We ran PET-MAD-S 1.6 (machine-learned potential) on Nb2Mo2GeSi7 in P4mm and found that its bulk modulus B0 is 169 GPa. We ran PBEsol on cubic perovskite BaZrO3 (pressurized to 5 GPa) and found that its bulk modulus B0 is 185 GPa. In experiments on CdO (Fm-3m), the bulk modulus is 140 GPa. We ran PBEsol on CdO in P4_2/mnm and found that its bulk modulus B0 is 95 GPa. When ZnTiH6 in Imma is calculated with PET-OMat-S (machine-learned potential) (remark: doubtful: it relaxed to a cell whose proportions differ from the given one's by over 8%), the bulk modulus B0 is 34 GPa. We ran PBEsol on B2 LuAu in Pm-3m and found that its bulk modulus B0 is 107 GPa. As measured, unstrained SnSe (GeS-type orthorhombic (Phase I), Pnma) has a bulk modulus of 39.8 GPa (powder, 300 K, EOS fit to synchrotron XRD P-V data). When SnSe in Fm-3m (constrained to the GeSe lattice) is calculated with PBE, the bulk modulus B0 is 106 GPa. When TiMoN2 in P6_3/mmc is calculated with r2SCAN, the bulk modulus B0 is 324 GPa. When Au (Fm-3m) is measured, the bulk modulus is 166 GPa (298 K). When Au in Fm-3m is calculated with PBEsol, the bulk modulus B0 is 176 GPa. When Fe (Im-3m) is measured, the bulk modulus is 168.3 GPa (300 K). We ran PET-OMat-S (machine-learned potential) on bcc Fe in Im-3m and found that its bulk modulus B0 is 123 GPa. When ZrWCu6 in Pmm2 is calculated with MACE-MPA-0 (machine-learned potential), the bulk modulus B0 is 155 GPa. We ran Stillinger-Weber (force field) on Zn5Se2Te3 in R3m and found that its bulk modulus B0 is 73 GPa. We ran EAM (force field) on Mg2Cu3Au in R-3m (remark: doubtful: it relaxed to a cell whose proportions differ from the given one's by over 8%) and found that its bulk modulus B0 is 102 GPa. Experimentally, Pt (Fm-3m) has a bulk modulus of 276 GPa (fcc). When fcc Pt is calculated with PBEsol, the bulk modulus B0 is 290 GPa. When Co5Cu3 in Fmm2 is calculated with MEAM (force field), the bulk modulus B0 is 192 GPa. When PdCu5Sn6 in P-3m1 is calculated with PET-OMAD-S (machine-learned potential), the bulk modulus B0 is 88 GPa. We ran SevenNet-l3i5 (machine-learned potential) on Ti2NbWCo8 in Pmm2 and found that its bulk modulus B0 is 206 GPa.